compound & symmetry & system & method & remark & result & measured \\
\hline
Sr$_2$In$_2$O$_5$ & P4/mmm, tetragonal & - & SCAN+rVV10 & - & CBM effective mass 0.22 mₑ & - \\
Cu$_3$Zn$_2$Al & Cmmm, orthorhombic & - & DFT (r2SCAN) & without LO-TO splitting & highest-frequency Γ mode without LO–TO splitting 307 cm-1 & - \\
alpha-AgAlO$_2$ & - & (0001) biaxial strain, ε = -0.8% & PET-MAD-S 1.6+D3(BJ) (machine-learned potential) & - & volume per atom 10.7 Å3/atom & unstrained AgAlO2 (P63/mmc): volume 11.09 Å³/atom (diffraction) \\
BaMnO$_2$ & Cmcm, orthorhombic & - & hybrid DFT (HSE06) & - & volume per atom 17.0 Å3/atom & - \\
Nb$_3$W$_5$ & I$\bar{4}$m2, tetragonal & - & BEEF-vdW & - & volume per atom 16.8 Å3/atom & - \\
V$_2$NbFe & Fm$\bar{3}$m, cubic & - & HISS & without LO-TO splitting & highest-frequency Γ mode without LO–TO splitting 274 cm-1 & - \\
Y$_2$AuO$_2$ & I4/mmm, tetragonal & - & hybrid DFT (HSE06) & - & average DOS within approximately ±0.2 eV of the Fermi level 0.150 states/eV per atom & - \\
Zn$_3$CuO$_4$ & Pm$\bar{3}$m, cubic & - & rVV10 & - & calculated band gap E$_g$ 0.00 eV & - \\
ScAl$_2$N$_3$ & I$\bar{4}$m2, tetragonal & - & BEEF-vdW & - & lowest zone-center optical phonon frequency (negative if imaginary) 213.9 cm-1 & - \\
Sr$_2$ScAgO$_4$ & P4/mmm, tetragonal & - & DFT-PBEsol & - & formation energy -2.53 eV per atom & - \\
ZrSn2S2Se4 & P3m1 & -2.4% uniaxial strain along [0001] & rVV10 & - & strain energy 1.616 meV atom⁻¹; uniaxial stress (tension positive) -0.868 GPa & - \\
MgTaAu$_2$ & I4/mmm, tetragonal & fixed MgTaIr$_2$ cell & HISS & - & average DOS within approximately ±0.2 eV of the Fermi level 0.347 states/eV per atom; mean carrier speed at the Fermi energy 7.075 10⁵ m/s & - \\
HfNbCr$_4$ & F$\bar{4}$3m, cubic & (110) biaxial strain, ε = -1.5% & DFT (LDA) & - & average DOS within approximately ±0.2 eV of the Fermi level 0.676 states/eV per atom & - \\
Al3AsSb2 & P3m1 & at 0.5 GPa & DFT (r2SCAN) & - & volume per atom 27.0 Å3/atom & - \\
ReO$_3$ & P4/mmm, tetragonal & - & DFT (r2SCAN) & - & phonon-limited basal-plane resistivity at room temperature 5.942 μΩ cm; ρ$_{ph}$(300 K) along c 5.955 μΩ cm; electron-phonon coupling constant λ 0.232; electron mean free path λ (300 K) 22.96 nm & ReO3 (Pm-3m): resistivity 9.2 μΩ cm (295 K), resistivity 10 μΩ cm (300 K) \\
GaTaO$_4$ & Cmmm, orthorhombic & - & AK13 & - & average ε$_∞$ 4.534; long-wavelength refractive index n$_∞$ averaged over polarisation directions 2.129 & - \\